formula & space group & case & method & average volume per atom [A^3/atom] & experiment \\
\hline
ScLa5O9 & Cm, #8 & - & DFT (r2SCAN) & 16.0 & - \\
Heusler GaCo2Ta & - & ε_biax = -3.6% in the (001) plane & PET-OMat-S (machine-learned potential) & 13.0 & unstrained GaCo2Ta (Fm-3m): volume = 12.99 Å³/atom (diffraction) \\
ordered PbSbO2Br0.5Cl0.5 & Amm2, #38 & uniaxially strained by +0.8% along [001] & DFT (r2SCAN) & 19.7 & - \\
Al4In3P4Sb3 & R3m, #160 & - & DFT (PBEsol) & 25.9 & - \\
CdPt5P & P4/mmm & - & HSEsol & 15.2 & - \\
Ca3BPO3 & P63/mmc, #194 & - & DFT (PBEsol) & 16.1 & - \\
Ag3LiNa2C6 & R32, #155 & uniaxially strained by +1.5% along [11-20] & DFT (PBEsol) & 19.7 & - \\
monoclinic CaC2-II & - & - & DFT (r2SCAN) & 16.1 & CaC2 (P-1): volume = 16.32 Å³/atom (diffraction) \\
AuCoSr2N & P4/mmm, #123 & - & r2SCAN-L & 20.8 & - \\
Ta4WCr & P4/mmm & - & HSEsol & 16.2 & - \\
ordered AlAs0.8Sb0.2 & I-4m2, #119 & uniaxially strained by -1% along [001] & DFT (PBEsol) & 24.0 & - \\
ordered Si2.5Ge1.5C & Cm, #8 & - & hybrid DFT (HSE06) & 16.0 & - \\